First-principles data

[GGA-PBEsol] trigonal MgPb3Sn2Se6 in P3m1, no. 156: modulus of rigidity (Hill average) = 29.70 GPa, polycrystalline Young's modulus (Hill) = 75.73 GPa, stiffness matrix element C11 = 90.85 GPa, stiffness matrix element C12 = 33.16 GPa, stiffness matrix element C13 = 43.33 GPa, stiffness matrix element C33 = 83.22 GPa
[GAM] cubic ordered Mg0.75Hg0.25S in P-43m, no. 215: average electron effective mass = 0.24 m_0
[TASK] triclinic LuIn3O4F4 in P1, no. 1: calculated energy gap = 3.36 eV
[HSE06 hybrid DFT] delafossite AgAlO2 in R-3m, at 6 GPa: cell volume per atom = 10.7 Å³/atom; vs lab value: AgAlO2 (P63/mmc) at ambient pressure: volume = 11.09 Å³/atom (diffraction)
[r2SCAN meta-GGA] tetragonal YRu2AsSi in I4mm, no. 107: cell volume per atom = 16.9 Å³/atom
[r2SCAN meta-GGA] orthorhombic ordered AlAs0.5Sb0.5 in Pmm2, no. 25: incompressibility = 64 GPa
[PET-MAD-S 1.6 (machine-learned potential)] tetragonal MgZr3 in I4/mmm, no. 139, +1.5% biaxial strain in the (001) plane: strain energy = 1.005 meV/atom, average of the two in-plane principal stresses (tension taken as positive) = 0.443 GPa
[GGA-PBEsol] triclinic ordered Mo0.75W0.25O3 in P1, no. 1, -3% biaxial strain in the (001) plane: cell volume per atom = 12.9 Å³/atom
[TPSS] cubic TaNiGa in F-43m, no. 216, -2% biaxial strain in the (001) plane: strain energy = 13.07 meV/atom, average of the two in-plane principal stresses (tension taken as positive) = -6.728 GPa
[DFT-LDA] tetragonal CaRhCoP2 in I-4m2, no. 119: formation energy from the elements = -1.01 eV atom⁻¹
[PET-MAD-S 1.6 (machine-learned potential)] cubic LaYAgZn in F-43m, no. 216: min. optical phonon freq. at Γ (imag. as negative) = 74.91 1/cm
[GGA-PBEsol] AgCuHgSnTe4 in I-4, at 4 GPa: calculated energy gap = 0.00 eV